First-principles data

Formula; Symmetry; System; Method; Remark; Highest phonon wavenumber at q = 0 (without LO–TO splitting) [cm⁻¹]; measured
wurtzite indium antimonide; -; -; DFT (PBEsol); without LO-TO splitting; 175; InSb (F-43m): highest zone-centre phonon 184.8 cm⁻¹
Au2SiSe3; Cmc2_1, orthorhombic; -; PET-OMAD-S (machine-learned potential); without LO-TO splitting; 425; -
InGaS2; P21/m; -; DFT (PBEsol); without LO-TO splitting; 414; -
CaLaRh2 intermetallic; Fm-3m, cubic; -; DFT (PBEsol); without LO-TO splitting; 210; -
CdCuAgSiS4; I-4, tetragonal; -; PET-MAD-S 1.6+D3(BJ) (machine-learned potential); without LO-TO splitting; 488; -
AlAsSiSe; P3m1, trigonal; -; HSE06+D3; without LO-TO splitting; 507; -
BiTlF6; R-3; -; r2SCAN meta-GGA; "doubtful: it relaxed to a cell whose proportions differ from the given one's by over 8%; without LO-TO splitting"; 510; -
Tl4SbBi3; P-43m, cubic; -; HSE06 hybrid DFT; without LO-TO splitting; 132; -
Ag2MgSiTe4; I-42m, tetragonal; -1% biaxial strain in the (100) plane; SG4; without LO-TO splitting; 352; -
scandium telluride (Sc4Te3); R-3m, rhombohedral; on the lattice of Sc4Se3; r²SCAN+rVV10; without LO-TO splitting; 321; -
CdAu2SiS4; Pmn2_1, orthorhombic; -; PET-MAD-S 1.6 (machine-learned potential); without LO-TO splitting; 505; -
lanthanum molybdenum nitride (LaMoN2); P4/mmm, tetragonal; -; PET-OMat-S (machine-learned potential); without LO-TO splitting; 545; -
LaNiCuGa intermetallic; R3m, rhombohedral; -1.5% uniaxial strain along [1-100]; r2SCAN meta-GGA; without LO-TO splitting; 242; -
strontium scandium selenide (SrSc2Se4); Fd-3m, cubic; -; PET-OMAD-S (machine-learned potential); without LO-TO splitting; 260; -
ScPt2Pb intermetallic; Fm-3m, cubic; -; DFT (PBEsol); without LO-TO splitting; 176; -
Zn2Si; Fm-3m; -1% biaxial strain in the (001) plane; HSE12s; without LO-TO splitting; 237; -